At the r2SCAN meta-GGA level, orthorhombic bismuth tantalate (space group Cmcm, #63) shows a V/N of 17.6 Å3/atom. Experimentally, BiTaO4 (Pnna) has a volume of 13.72 Å³/atom (diffraction).
At the PET-OMat-S (machine-learned potential) level, tetragonal ordered Ge0.5Sn0.5ZrC (space group I-4m2, #119) shows a V/N of 19.7 Å3/atom.
According to rVV10, cubic LiHfRhPb (space group F-43m, #216) has a V/N of 17.8 Å3/atom.
At the DFT-LDA level, SiC (space group P3m1) shows a V/N of 10.2 Å3/atom. As measured, SiC (R3m) has a volume of 10.33 Å³/atom (diffraction).
At the PET-OMAD-S (machine-learned potential) level, IrO2 (space group P42/mnm) shows a V/N of 10.5 Å3/atom. Measurements on IrO2 (P42/mnm) find a volume of 10.68 Å³/atom (diffraction).
At the r2SCAN meta-GGA level, SrCuSeF (space group P4/nmm) shows a V/N of 18.2 Å3/atom. When it is measured, the volume is 18.25 Å³/atom (diffraction).
At the r2SCAN meta-GGA level, tetragonal Ir4Pt5 (space group I4/mmm, #139) shows a V/N of 14.9 Å3/atom.
According to SevenNet-0 (machine-learned potential), orthorhombic MoReS2Te2 (space group Imm2, #44) ((001) plane strained biaxially by -1.6%) has a V/N of 22.7 Å3/atom.
According to MACE-MPA-0 (machine-learned potential), monoclinic In2Al4PSb5 (space group Cm, #8) has a V/N of 30.1 Å3/atom.
According to r2SCAN+rVV10, C10H10Br2N2Pd (space group C2/m) (-3% biaxial strain in the (100) plane) has a V/N of 11.6 Å3/atom.
At the HSE06 hybrid DFT level, tetragonal Fe4Pt4Ni (space group I4/mmm, #139) (at a pressure of 4 GPa) shows a V/N of 13.7 Å3/atom.
According to GFN1-xTB (tight binding), orthorhombic ordered Ga0.2Al0.8As0.8Sb0.2 (space group Imm2, #44) ((001) plane strained biaxially by +1.5%) has a V/N of 23.1 Å3/atom.
At the r2SCAN+rVV10 level, monoclinic Ga4N2PSb (space group Cm, #8) shows a V/N of 17.3 Å3/atom.
According to rev-vdW-DF2, trigonal antimony selenide (space group P-3m1, #164) has a V/N of 27.8 Å3/atom. As measured, Sb2Se3 (Pnma) has a volume of 27.09 Å³/atom (diffraction).
According to HSE06 hybrid DFT, tetragonal SnHgZn2S4 (space group I-42m, #121) ((001) plane strained biaxially by -1%) has a V/N of 24.2 Å3/atom.
At the HSE06+D3 level, trigonal ZrSnPtS6 (space group P3m1, #156) ((0001) plane strained biaxially by +0.5%) shows a V/N of 21.8 Å3/atom.
At the r2SCAN meta-GGA level, Mg3ZnGe8O20 (space group Pm) shows a V/N of 10.1 Å3/atom.
At the vdW-DF2 level, orthorhombic hafnium dichloride (space group Fmm2, #42) shows a V/N of 22.9 Å3/atom.
At the r2SCAN+rVV10 level, orthorhombic CuPtNi2Al2 (space group Amm2, #38) (-0.8% [001] uniaxial strain) shows a V/N of 12.3 Å3/atom.
According to r2SCAN+D3(BJ), HgN3 (space group P21/c) (at 1.5 GPa) has a V/N of 15.3 Å3/atom.
At the PET-OMAD-S (machine-learned potential) level, Mg4ZnSe5 (space group R3m) shows a V/N of 25.4 Å3/atom.
At the HISS+SOC level, rhombohedral LaPdCuCd (space group R3m, #160) shows a V/N of 22.0 Å3/atom.
At the DFT (PBEsol) level, tetragonal W7Ge (space group I4/mmm, #139) shows a V/N of 15.5 Å3/atom.
According to DFT (PBEsol), tetragonal BaLaTi2N5 (space group P4/mmm, #123) (+0.5% [001] uniaxial strain) has a V/N of 13.9 Å3/atom.